| Formula | Space group | Case | Theory | Remark | Volume [Å³ per atom] | measured |
|---|---|---|---|---|---|---|
| B2 NiMn | Pm-3m, cubic | - | PET-OMat-S (machine-learned potential) | - | 12.4 | volume = 13.23 Å³/atom (diffraction) |
| Ca2CdAuZn4 | Pm | - | PET-MAD-S 1.6 (machine-learned potential) | - | 20.0 | - |
| VNi2Al | P4/mmm | +2% biaxial strain in the (001) plane | r2SCAN | - | 11.8 | - |
| Ba3NiNb2O9 | P-3m1 | -0.75% uniaxial strain along [11-20] | PBEsol | - | 13.2 | - |
| strontium yttrium ruthenate | C2/m, monoclinic | - | SevenNet-0 (machine-learned potential) | - | 14.2 | - |
| Sn4Pb2STe5 | P3m1, trigonal | -3% axial strain in the [11-20] direction | mBEEF | - | 31.7 | - |
| Sc2Co3Si | P63/mmc | - | PET-OMat-S (machine-learned potential) | - | 13.6 | volume = 13.96 Å³/atom (diffraction) |
| InNbP2O8 | C2/m, monoclinic | pressurized to 3 GPa | PET-OMAD-S (machine-learned potential) | - | 14.0 | - |
| LaHgSbS | R-3m, rhombohedral | - | PET-OMat-S+D3(BJ) (machine-learned potential) | - | 28.1 | - |
| Sc8Fe2InGa5 | I4/mmm, tetragonal | - | r2SCAN+rVV10 | - | 17.9 | - |
| CsTaAs2O8 | C2/m, monoclinic | (010)-plane biaxial strain: +0.5% | HSE06 | - | 18.8 | - |
| SnPt2S3Se3 | P3m1, trigonal | (0001)-plane biaxial strain: -1.6% | PET-OMat-S+D3(BJ) (machine-learned potential) | doubtful: it relaxed to a cell whose proportions differ from the given one's by over 8% | 19.9 | - |
| ZrTi2Pd5 | P4mm, tetragonal | - | EAM (force field) | doubtful: it relaxed to a cell whose proportions differ from the given one's by over 8% | 17.0 | - |
| Bi6O8S | R-3, rhombohedral | pressurized to 7.5 GPa | SevenNet-l3i5 (machine-learned potential) | - | 16.0 | - |
| TaNbPd3 | P4mm, tetragonal | - | PET-OMat-S (machine-learned potential) | - | 16.4 | - |
| Lu5BiSe4 | Immm, orthorhombic | - | PET-OMat-S (machine-learned potential) | - | 24.0 | - |